According to DFT (LDA), MoWRu4Co2 [#187] (2 + 2 superlattice) (remark: doubtful) has a mean atomic volume of 13.0 A^3/atom. According to HSEsol, a two-dimensional (2D) nanosheet of MoS2 has an ionisation energy of 6.41 eV. At the PBE0@PBE level, Y2InN3 [#71] shows a theoretical band gap of 3.07 eV. At the DFT-PBEsol level, InI [#63] shows a lattice parameter along the a axis of 4.744 Å, a lattice parameter b of 12.46 Å, a length of lattice vector c of 4.689 Å, a crystal density of 5.791 g/cm3, an average nearest-neighbor distance of 3.207 Å and an I–neighbour distance averaged over the 5 closest atoms of 3.351 Å. When it is measured, a = 4.75, b = 12.76, c = 4.91 Å (diffraction, on the paper's own axes) and the density is 5.3 g/cm³. At the GFN1-xTB (tight binding) level, zinc-blende AlP shows a mean atomic volume of 21.5 A^3/atom. At the SevenNet-l3i5+D3(BJ) (machine-learned potential) level, Mo2S3Se [#156] shows a mean atomic volume of 18.0 A^3/atom. According to DFT (r2SCAN), SrSeS [#65] (1 + 1 superlattice) has a crystal density of 3.795 g/cm3, an average nearest-neighbor distance of 2.556 Å, a lattice parameter along the a axis of 5.825 Å, a lattice parameter b of 10.24 Å, a length of lattice vector c of 5.826 Å and an average nearest-neighbor distance for sulfur atoms of 2.133 Å. According to DFT (r2SCAN), a two-dimensional (2D) nanosheet of MoTe2 (two layers, parallel, Te over a hollow) (remark: doubtful) has an electron affinity χ of 3.85 eV. According to DFT-PBEsol, Au2CuPdIn3Sn [#25] (1 + 1 superlattice) has an electronic density of states near the Fermi level (within about 0.4 eV) of 0.356 states/eV per atom. At the r2SCAN+D3(BJ) level, a two-dimensional (2D) nanosheet of BiSbSe2Te (two layers, turned 180°, Se over Se) shows an electron affinity χ of 4.56 eV. According to DFT-PBE, Ni2PtSi [Pmm2] has a mean atomic volume of 12.3 A^3/atom. According to PET-MAD-S 1.6+D3(BJ) (machine-learned potential), B2 CsBr has a mean atomic volume of 39.2 A^3/atom. According to DFT (LDA), NbN [#109] has a theoretical band gap of 0.26 eV. Experiment gives NbN (δ, cubic, Fm-3m) a band gap of 0 eV (a metal, no gap). According to r2SCAN+rVV10, La2MnCoSi2 [P-4m2] (remark: doubtful: the average over energy may be far from the value at the Fermi level itself, and can even change the other way) has an electronic density of states near the Fermi level (within about 0.4 eV) of 0.785 states/eV per atom. According to DFT-PBEsol, MnFeNi [#107] (remark: doubtful) has a crystal density of 9.015 g/cm3, an average nearest-neighbor distance of 2.427 Å, a lattice parameter along the a axis of 2.427 Å, a length of lattice vector c of 10.60 Å and a Ni–neighbour distance averaged over the 8 closest atoms of 2.453 Å. At the DFT (LDA) level, Ti2TaNbRu4 [P4/mmm] (1 + 1 superlattice) (remark: doubtful: it includes the strain energy of another functional's geometry) shows an E_form of -0.49 eV per atom. At the MS2 level, Zr3CN [#148] (remark: doubtful: it includes the strain energy of another functional's geometry) shows an E_form of -1.11 eV per atom. According to MACE-MPA-0 (machine-learned potential), NiAgCu2Al2 [#99] (2 + 2 superlattice) has an E_form of -0.23 eV per atom. At the PBE+D3(BJ) level, a two-dimensional (2D) nanosheet of TiS2 (two layers, turned 180°, S over S) shows a lattice parameter along the a axis of 3.362 Å, an average nearest-neighbor distance of 2.411 Å, a thickness t measured between outermost atomic centres of 8.993 Å and a spacing d between monolayer centers in the bilayer of 6.124 Å. According to DFT-PBEsol, Ti2MoWC2 [#156] (2 + 2 superlattice) has a crystal density of 8.985 g/cm3, an average nearest-neighbor distance of 2.103 Å, a lattice parameter along the a axis of 2.985 Å, a length of lattice vector c of 19.14 Å, a Mo–neighbour distance averaged over the 3 closest atoms of 2.108 Å and a W–neighbour distance averaged over the 3 closest atoms of 2.117 Å. According to rVV10, a two-dimensional (2D) nanosheet of SnBiSbTe4 (two layers, parallel, Te over a deeper Te) has a theoretical direct band gap of 0.434 eV. According to DFT (r2SCAN), ScAlO3 [#221] has an effective mass of electrons of 0.64 m_0. According to DFT (r2SCAN), cubic perovskite LaAlO3 has a theoretical band gap of 4.04 eV. Measurements on LaAlO3 (perovskite) find a band gap of 5.6 eV (d-state bandgap). At the AM05 level, Sc2ZrAs2SeS [#47] (1 + 1 superlattice) shows an electronic density of states near the Fermi level (within about 0.4 eV) of 0.360 states/eV per atom.